Computed values

formula	symmetry	case	functional	volume [Å³/atom]	lab value
TiNbO4	I-4m2	-	DFT-PBEsol	12.1	-
MnNi	No. 123	+0.75% uniaxial strain along [001]	DFT-PBEsol	11.0	unstrained MnNi (P4/mmm): volume 11.89 Å³/atom (diffraction)
Pt5Mo	No. 8	+3% biaxial strain in the (001) plane	MEAM (force field)	15.3	-
AlIn2P2As	No. 156	-	PBE+D4	24.8	-
Bi5Sb3	R3m	at 1.5 GPa	PBE+rVV10L	32.9	-
L12 Pt3Pd	-	-	DFT-PBE	15.5	-
BiAgO2	No. 99	-	SevenNet-l3i5+D3(BJ) (machine-learned potential)	15.2	-
NbAlO4	No. 4	-	DFT-PBE	10.0	-
BiNbBaNaO6	No. 216	at 8 GPa	DFT-PBE	14.4	-
cubic perovskite AlLaO3	-	+1% uniaxial strain along [110]	PET-OMAD-S (machine-learned potential)	11.0	unstrained AlLaO3 (Pm-3m): volume 11.08 Å³/atom (diffraction)
In3PAs2	No. 44	-	DFT-PBEsol	27.3	-
GaIn2As3	No. 186	+0.5% biaxial strain in the (0001) plane	PET-MAD-S 1.6 (machine-learned potential)	26.8	-